Computed values

AgAlSi2As4 [I-4], carriers: holes by PBEsol, with HSE06's band energies -> acoustic-phonon share of the inverse hole mobility 1/μ$_{h}$ (nearest 5%) 20 %, hole density-of-states effective mass (HSE06 bands) 0.83 mₑ
MgP$_{2}$N$_{4}$ [I$\bar{4}$, #82], temperature: 300 by Boltzmann equation in PET-MAD, on a structure that the potential relaxed and DFT didn't -> relative weight of the Wigner coherence term in κ$_{lat}$ at 300 K (BTE with an ML interatomic potential) 1.00 %, four-phonon scattering rate normalized to the total rate for heat-carrying phonons at 300 K (BTE with MLP force constants) 5.0 %, thermal-conductivity-weighted median phonon mean free path at 300 K from the BTE with a machine-learning interatomic potential 132.7 nm, lattice contribution to the a-axis thermal conductivity at 300 K (MLFF + BTE) 28.52 W m-1 K-1, κ$_{lat}$ along the b axis at 300 K from the phonon Boltzmann equation with a machine-learned potential 28.52 W m-1 K-1, phonon thermal conductivity along the c axis at 300 K from the BTE with an ML potential 27.86 W m-1 K-1
SrCaNi2H6 [P4/mmm] by DFT (r2SCAN) -> spectral width of the transparent region above the lowest plasmon frequency 0.12 eV, CIE 1976 a,b chroma 18, lightness in CIE L*a*b* colour space 43, a* (CIE 1976 L*a*b*) -3, lowest principal plasma energy 4.97 eV, intermediate principal plasma energy normalized to the largest 0.98
SrHfF$_{6}$ [Cmme, #67], spin-unpolarized by DFT (r2SCAN) -> calculated E$_{g}$^dir 7.99 eV
PbSnS$_{2}$ [P2$_{1}$/m, #11], temperature: 600, bands: hse06, carriers: electrons, doping: 19 by phonons at Γ and the response to a field (r2SCAN+rVV10) -> static dielectric constant ε$_{s}$ (AMSET input) 32.3, effective polar-optical-phonon (POP) energy 30 meV
Ga$_{2}$AlV$_{3}$O$_{12}$ [P$\bar{1}$, #2] by r2SCAN with the gap of HSE06, with independent particles -> imaginary refractive index k of the film at 193 nm 1.10, refractive index n of the film at 193 nm 2.21
Cu3NbS4 [P-43m], temperature: 300 by Boltzmann equation in PET-MAD, on a structure that the potential relaxed and DFT didn't -> relative weight of the Wigner coherence term in κ$_{lat}$ at 300 K (BTE with an ML interatomic potential) 3.43 %, four-phonon scattering rate normalized to the total rate for heat-carrying phonons at 300 K (BTE with MLP force constants) 9.2 %, thermal-conductivity-weighted median phonon mean free path at 300 K from the BTE with a machine-learning interatomic potential 53.8 nm, lattice contribution to the a-axis thermal conductivity at 300 K (MLFF + BTE) 3.67 W m-1 K-1, κ$_{lat}$ along the b axis at 300 K from the phonon Boltzmann equation with a machine-learned potential 3.67 W m-1 K-1, phonon thermal conductivity along the c axis at 300 K from the BTE with an ML potential 3.67 W m-1 K-1; vs experiment: thermal conductivity 2.71 W/(m K) (polycrystal, 323 K, laser flash)
AgAuGeSe3 [Cc] by DFT (r2SCAN) -> volumetric mass density 6.60 g/cm³, E$_{compound}$ − E$_{competing}$ phases 4 meV atom⁻¹, E$_{coh}$ 3.18 eV atom⁻¹